Computed values

- calcium titanate-type MgAl2O4: AM05 theoretical energy gap 5.22 eV
- orthorhombic HfZr2Co3Zn3In3 in Imm2: r2SCAN+rVV10 (remark: doubtful: the gap is so narrow that the bands may be crossed or inverted) theoretical energy gap 0.02 eV
- cubic Ni3Ag in Pm-3m, at the lattice parameters of Ni3In: PBEsol+DMFT theoretical energy gap 0.00 eV
- monoclinic Cd2Sn2P3Sb in C2, +1.5% biaxial strain parallel to (010): HSE06 theoretical energy gap 0.68 eV
- LiAlPb2O6 in R3: HSE06 theoretical energy gap 2.08 eV
- In5AsSb4 in R3m: AM05 theoretical energy gap 0.00 eV
- monoclinic GeZr2O6 in Cm: HSE06 theoretical energy gap 4.30 eV
- monoclinic CdZn3Se2STe in Cm: PBEsol theoretical energy gap 0.23 eV
- RbVN2 in Fd-3m: N12-SX theoretical energy gap 1.34 eV
- Ca3ZnAl3In2 in P-62m: LDA theoretical energy gap 0.00 eV
- Mg2Zn3CdS2Se4 in P1, -4.5% biaxial strain in the (100) plane: PBEsol theoretical energy gap 1.58 eV
- rhombohedral AlCl3 in R-3c: HSE06 theoretical energy gap 4.68 eV
- CdZnHg4Se4Te2 in Cm, at 4 GPa: TASK theoretical energy gap 0.59 eV
- cubic IrPtAl2 in Fm-3m: r2SCAN+rVV10 theoretical energy gap 0.00 eV
- orthorhombic Y3TaS7 in Cmcm: PBEsol theoretical energy gap 0.76 eV
- tetragonal ordered SrS0.2Se0.8 in I4/mmm, at p = 1 GPa: DD-RSH-CAM theoretical energy gap 3.92 eV
- orthorhombic MgPb2SSe2 in Cmc21: r2SCAN theoretical energy gap 1.56 eV
- tetragonal IrRhPt10 in I4/mmm, +1.5% biaxial strain parallel to (001): PBEsol theoretical energy gap 0.00 eV
- monoclinic In2ZrF6 in C2/m, -1% uniaxial strain parallel to [100]: HSE06 theoretical energy gap 3.46 eV
- rhombohedral Cd2Zn2S3Te in R3m, ε_biax = -3% in the (0001) plane, all other strains zero: r2SCAN theoretical energy gap 0.00 eV
- Ba2CuO2Br in R-3m: r2SCANh theoretical energy gap 3.47 eV
- hexagonal Mn3Ge, -2.25% uniaxial strain parallel to [0001]: LDA (VWN) theoretical energy gap 0.00 eV [measured: unstrained Mn3Ge (phase not stated): band gap 0 eV (a metal, no gap)]
- rhombohedral Al7P2As3Sb2 in R3m, -3% biaxial strain parallel to (10-10): PBEsol theoretical energy gap 0.00 eV
- BaPdNiAl in R3m: LDA theoretical energy gap 0.00 eV
- tetragonal Ag2InGaS4 in I-4: SCAN theoretical energy gap 1.07 eV
- rhombohedral Hf2Cr3Pt in R-3m: LDA theoretical energy gap 0.00 eV
- MgZnGeSe3S in P1: evGW0@PBEsol theoretical energy gap 2.92 eV
- tetragonal Co2NiAl in P4/mmm, at p = 3 GPa: PBEsol+DMFT theoretical energy gap 0.00 eV
- double perovskite Cs2NaYI6 in Fm-3m: LDA theoretical energy gap 3.04 eV [measured: Cs2NaYI6 (P21/c): optical gap 3.65 eV (powder, diffuse reflectance)]
- orthorhombic TaNiB in Cmcm: HSE06 theoretical energy gap 0.00 eV
- tetragonal Li2PbGeS4 in I-42m: HSE06 theoretical energy gap 3.05 eV [measured: band gap 2.41 eV (tetragonal)]
- orthorhombic IrPdSi2 in Pmc21: HISS theoretical energy gap 0.00 eV